Q: What does PBEsol give for Cu<sub>2</sub>NiO<sub>4</sub> (I4<sub>1</sub>/a)?
A: The enthalpy of formation is -0.6 eV/atom.

Q: What does PET-MAD-S 1.6 (machine-learned potential) give for ZnS (Fm-3m) (under 12 GPa pressure)?
A: The volume per atom is 15 Å3/atom.
In the lab, ZnS (8-layer polytype, P63mc) at ambient pressure shows a volume of 19.71 Å³/atom (diffraction).